{"formula": "rock-salt silver monochloride", "case": "using the NaCl cell parameters", "xc": "LDA", "remark": "without LO-TO splitting", "top optical phonon [cm⁻¹]": 115, "lab value": "unstrained AgCl (Fm-3m): highest zone-centre phonon = 105 cm⁻¹ (290 K, far-infrared reflection)"}
{"formula": "Cu3Au-type Pt₃Sn", "xc": "MACE-MPA-0 (machine-learned potential)", "lowest optical phonon at the zone centre (negative if imaginary) [cm⁻¹]": 81.45}
{"formula": "SnGeO₄", "sg": "P2₁/c, No. 14", "case": "(001) biaxial strain, ε = +1%", "xc": "MACE-MPA-0 (machine-learned potential)", "energy relative to the unstrained cell [meV/atom]": 2.102, "mean in-plane stress, positive in tension [GPa]": 2.978}
{"formula": "HfSi₂O₆", "sg": "C2, No. 5", "xc": "GW (G₀W₀@PBEsol)", "calculated smallest direct gap [eV]": 7.670}